First-principles data

Be3As2 (P63/mmc) | DD-RSH-CAM | theoretical minimum direct band gap 2.766 eV
2H-tungsten disulfide | HSE06 | theoretical minimum direct band gap 2.243 eV [measured: smallest direct gap = 2.0 eV (300 K, A exciton transition energy, exciton binding not added)]
MgAl<sub>2</sub>TiO<sub>6</sub> (R3, no. 146), -2.4% axial strain in the [0001] direction | mBJ | theoretical minimum direct band gap 4.603 eV
Ga<sub>5</sub>AlP<sub>4</sub>As<sub>2</sub> (P3m1, no. 156) | HSE06 | theoretical minimum direct band gap 1.688 eV
NaTe (P6<sub>3</sub>/mmc, no. 194), at the lattice parameters of NaSe | r2SCAN | theoretical minimum direct band gap 0.476 eV
LaBiO2Se (P21/m) | DD-r2SCANH | theoretical minimum direct band gap 3.786 eV
NbRhSn (F-43m, no. 216) | OFR2 | theoretical minimum direct band gap 1.042 eV
ordered Ga<sub>0.5</sub>Al<sub>0.5</sub>N (R-3m, no. 166), uniaxial ε_[11-20] = +2.4%, ε<sub>⊥</sub> = 0 | PBEsol | theoretical minimum direct band gap 2.495 eV
BaSrAl4S4Se4 (C222), at 2 GPa | PBEsol+D3 | theoretical minimum direct band gap 3.261 eV
ordered In<sub>0.4</sub>Al<sub>0.6</sub>As (I-4m2, no. 119), under an applied pressure of 1 GPa | HSE06 | theoretical minimum direct band gap 1.785 eV
Mg<sub>2</sub>Mo<sub>3</sub>O<sub>8</sub> (P6<sub>3</sub>mc, no. 186) | PBEsol (remark: doubtful: the cells may differ in a second way, such as a distortion that only some of them made, so their differences needn't come from the stated change) | theoretical minimum direct band gap 0.855 eV
AuGaSe<sub>2</sub> (P4<sub>2</sub>/m, no. 84) | MGGAC | theoretical minimum direct band gap 3.417 eV
Cs<sub>2</sub>KInBr<sub>4</sub> (P2/m, no. 10), under an applied pressure of 3 GPa | HSE06 | theoretical minimum direct band gap 3.683 eV
Ca<sub>2</sub>MgTe<sub>3</sub> (P-3m1, no. 164) | vdW-DF3-opt2 | theoretical minimum direct band gap 2.404 eV
Hg2TiSe2S2 (Fmm2) | HISS | theoretical minimum direct band gap 2.273 eV | m<sub>h</sub>* (harmonic average over directions) 0.659 mₑ
indium monosulfide (Pnnm, no. 58), +1% equibiaxial strain in (100), other strain components zero | RS-DDH | theoretical minimum direct band gap 2.428 eV [measured: unstrained InS (Pnnm): smallest direct gap = 2.45 eV (single crystal, 290 K, electroreflectance)]
MgLa<sub>2</sub>SiO<sub>6</sub> (I4/m, no. 87), +2.4% equibiaxial strain in (001), other strain components zero | HSE06 | theoretical minimum direct band gap 5.191 eV | strain-induced change in total energy 15.26 meV per atom | average in-plane stress (tensile positive) 9.077 GPa
Sr<sub>2</sub>YSbO<sub>6</sub> (C2/m, no. 12) | DD-RSH-CAM+SOC | theoretical minimum direct band gap 7.539 eV
Li<sub>2</sub>Mg<sub>2</sub>TlGaO<sub>6</sub> (C2, no. 5), under biaxial strain of +0.75% in the (001) plane | DD-r2SCANH | theoretical minimum direct band gap 4.554 eV
monoclinic zinc tungstate | DSH | theoretical minimum direct band gap 5.441 eV
Ag2Zn2TeO6 (C2/m) | TPSSh | theoretical minimum direct band gap 1.576 eV
ordered KTe<sub>0.5</sub>S<sub>1.5</sub> (Cc, no. 9) | r2SCAN | theoretical minimum direct band gap 2.865 eV
Ca<sub>4</sub>PBr<sub>5</sub> (C2/m, no. 12) | DD-RSH-CAM | theoretical minimum direct band gap 3.942 eV
ε-indium monoselenide, +2.25% shear, axes [1-100] and [0001] | r2SCAN+D3(BJ) | theoretical minimum direct band gap 0.824 eV [measured: unstrained InSe (P-6m2): band gap = 1.31 eV (4 K, near-band-edge photoluminescence peak)]